Compound; Symmetry; Case; lab value; Functional; Calculated Eg^dir [eV]
stishovite (silica); -; (001)-oriented surface, 4.0-Å-thick slab; bulk SiO2 (P42/mnm): optical gap 8.75 eV (single crystal, 290 K, optical absorption threshold); PBE+D3(BJ); 2.183
(110)-oriented ordered Mg₀.₆Zn₀.₄O surface; I4/mmm, no. 139; 8.5-Å-thick slab; -; B3LYP; 4.507
(110)-oriented Cs₂RbI₃ surface; I4/mmm, no. 139; 11.3-Å-thick slab; -; HSE06@PBE; 4.836
GaAl2NAs2; Imm2; (100) surface, 3.8 Å film; -; r²SCAN+D3(BJ); 2.792